DFT results

| Formula | Space group | System | Functional | Remark | Result | observed |
|---|---|---|---|---|---|---|
| Ge2SSe3 | C2 | +1% biaxial strain in the (100) plane | revPBE | - | volume per atom 31 Å³ per atom | - |
| Rb2Mn2Sb2O7 | No. 44 | - | PBE+U | - | magnetic moment per atom 0.6 μB/atom | - |
| HfZr3O8 | No. 25 | - | PW91 | doubtful: it includes the strain energy of another functional's geometry | enthalpy of formation -3.4 eV per atom | - |
| CsHgF3 | Pm-3m | on the lattice of CsPbF3 | PET-MAD-S 1.6 (machine-learned potential) | - | G_VRH 12.83 GPa; VRH-averaged elastic modulus E 32.23 GPa; elastic stiffness constant C11 35.81 GPa; elastic stiffness constant C12 15.17 GPa; elastic stiffness constant C44 14.83 GPa; Poisson's ratio from the Hill-averaged bulk and shear moduli 0.256 | - |
| CoPd3 | No. 123 | - | PET-OMat-S (machine-learned potential) | - | enthalpy of formation 0.1 eV per atom | - |
| Zn5S4Se | No. 160 | under uniaxial strain of -0.5% in the [1-100] direction | PBEsol | - | c-axis lattice parameter 47.04 Å; density 4.477 g/cm³; mean nearest-neighbor separation 2.330 Å; shortest Zn nearest-neighbour distance 2.315 Å; longest Zn–neighbour distance in the first coordination sphere 2.437 Å; strain averaged over the two transverse directions 0.197 % | - |
| Cs2KHoCl6 | No. 225 | - | LDA | - | magnetic moment per atom 0.4 μB/atom | - |
| Al3Se2S | - | nanosheet | PBE | - | calculated lowest direct bandgap 2.031 eV | - |
| PdNiS2 | Pmm2 | - | PBEsol | - | density 5.652 g/cm³; mean nearest-neighbor separation 2.205 Å; a-axis length 3.365 Å; b lattice parameter 5.914 Å; c-axis lattice parameter 6.767 Å; mean distance between the nickel site and the 4 closest atoms 2.190 Å | - |
| CdGa2Se4 | Fd-3m | - | PBE | - | calculated band gap 0.0 eV | CdGa2Se4 (I-4): band gap = 2.43 eV (single crystal, photoelectric measurements) |
| half-Heusler lanthanum platinum bismuthide | - | - | LAK | without LO-TO splitting | top zone-centre optical mode 121 1/cm | - |
| tantalum(V) oxide (Ta2O5) | No. 65 | - | PBE | - | volume per atom 14 Å³ per atom | Ta2O5 (Pmmm): volume = 12.73 Å³/atom (diffraction) |
| Sn3In2O6 | No. 139 | fixed Pb3In2O6 cell | AM05 | doubtful: the gap is so narrow that the bands may be inverted | hole effective mass m_h* harmonically averaged over directions 0.563 m₀ | - |
| Ca3Cu2O4Cl2 | I4/mmm | +1% biaxial strain in the (001) plane | PBEsol | - | volume per atom 14 Å³ per atom | - |
| ZrTaTi2Si4 | Pmmm | - | PBEsol | - | enthalpy of formation -0.5 eV per atom | - |
| ScBi2AlO6 | No. 146 | - | vdW-DF-C09 | - | frequency of the lowest Γ-point optical mode (negative values denote imaginary frequencies) 102.3 1/cm | - |
| Cd3ZnTe2Se2 | No. 38 | under uniaxial strain of -2.4% in the [001] direction | GLLB-SC | - | electron band mass 0.09 m₀ | - |
| MgZn3O4 | Cc | - | LDA | - | hole effective mass m_h* harmonically averaged over directions 0.717 m₀ | - |
| WMo2S6 | No. 8 | under uniaxial strain of +0.75% in the [010] direction | optB88-vdW | - | volume per atom 19 Å³ per atom | - |
| Nb6CN2 | No. 162 | ordered, space group P-31m, 33% unlike pairs | LDA | doubtful: it includes the strain energy of another functional's geometry | energy difference ΔE with respect to the P312 ordered configuration 6.008 meV/atom | - |
| TiSnS4 | I-4 | +1.5% uniaxial strain along [001] | PBEsol | - | calculated band gap 0.7 eV | - |
| PbOS | No. 129 | - | LDA | - | enthalpy of formation -0.4 eV per atom | - |
| InGaSb2 | P3m1 | -3.6% biaxial strain in the (10-10) plane, other dimensions held | PBEsol | - | mean nearest-neighbor separation 2.630 Å; shortest Sb nearest-neighbour distance 2.587 Å; longest Sb–neighbour distance in the first coordination sphere 2.742 Å | - |
| W2Ta2GeSi7 | Pm | - | MACE-MPA-0 (machine-learned potential) | without LO-TO splitting | top zone-centre optical mode 367 1/cm | - |
| boron monophosphide (BP) | No. 186 | fixed BAs cell | HSE06 | - | calculated band gap 2.3 eV | unstrained BP (F-43m): band gap = 2.0 eV (298 K) |
| Zr2Ag | I4/mmm | - | PBEsol | - | volume per atom 21 Å³ per atom | volume = 21.08 Å³/atom (diffraction) |
| Zn3HgS2Se2 | No. 25 | - | PBE | - | density 5.490 g/cm³; mean nearest-neighbor separation 2.429 Å; a-axis length 4.018 Å; b lattice parameter 8.117 Å; c-axis lattice parameter 5.739 Å; mean distance between the zinc site and the 4 closest atoms 2.431 Å | - |
| trigonal tellurium | No. 152 | (10-10) in-plane biaxial strain of +1.5%, no out-of-plane cell relaxation | PBE | - | mean nearest-neighbor separation 2.886 Å; shortest Te nearest-neighbour distance 2.886 Å; longest Te–neighbour distance in the first coordination sphere 2.892 Å | - |
| GeSb2S2Te2 | R3m | +2% biaxial strain in the (0001) plane | rVV10 | - | hole effective mass m_h* harmonically averaged over directions 0.408 m₀; strain energy 5.538 meV/atom; mean in-plane stress σ_∥ (positive = tensile) 1.538 GPa | - |
| trichromium silicide (Cr3Si) | No. 223 | - | LDA | - | DOS at the Fermi level 0.675 states/eV per atom | - |
| InGaSeTe | No. 187 | - | PBE+D3(BJ) | - | a-axis length 4.054 Å; c-axis lattice parameter 16.60 Å; density 5.498 g/cm³; mean nearest-neighbor separation 2.646 Å; shortest Te nearest-neighbour distance 2.796 Å; longest Te–neighbour distance in the first coordination sphere 2.796 Å | - |
| KCNTe | No. 57 | - | HSE06@PBE | - | calculated band gap 3.7 eV | - |